First-principles data

With DFT-PBE, we obtain for In2TeS in No. 166 (at 0.5 GPa) a ΔV/V0 of -1.068 %.

Calculations on Na6SbBi in No. 187 with PET-MAD-S 1.6 (machine-learned potential) yield a formation energy of -0.54 eV per atom.

With DFT-r2SCAN, we obtain for the zirconium titanium nitride Zr2TiN3 in No. 71 a DOS within ~0.2 eV of EF of 0.399 states/eV per atom.

With GFN1-xTB (tight binding), we obtain for c-boron nitride (at 3 GPa) an atomic volume of 5.8 Å³ per atom. In the lab, BN (F-43m) at ambient pressure shows a volume of 5.91 Å³/atom (diffraction).

Calculations on LaYO3 in P3m1 (-2.4% biaxial strain in the (11-20) plane) with B3LYP yield a calculated min. direct gap of 6.264 eV.

With DFT (LDA), we obtain for SnGeSeTe in Pmc21 a lowest Γ-point phonon frequency excluding acoustic modes (imaginary reported as negative) of 14.59 1/cm.

With DFT-PBEsol, we obtain for PtCu intermetallic in No. 5 an atomic volume of 13.4 Å³ per atom.

Calculations on the scandium indium nitride ScInN2 in No. 166 (-1.5% uniaxial strain along [0001]) with DFT-PBE yield a conduction-band effective mass of 0.74 m₀.

Calculations on the potassium cadmium arsenide KCdAs in No. 129 (on the lattice of KMnAs) with DFT-PBEsol yield a mean nearest-neighbour distance of 2.868 Å and a Cd-site bond length averaged over the 4 nearest neighbours of 2.718 Å.

Calculations on magnesium germanium nitride (MgGeN2) in No. 160 (+1.5% biaxial strain in the (0001) plane) with DFT-PBEsol yield a perpendicular strain ε⊥ along the (0001) normal of -0.593 %.

Calculations on WTiS2Se2 in No. 187 with GFN1-xTB (tight binding) yield an atomic volume of 17.6 Å³ per atom.

Calculations on BaCdAsF in No. 129 (+3% uniaxial strain along [001], other dimensions held) with DFT (LDA) yield a calculated min. direct gap of 0.927 eV.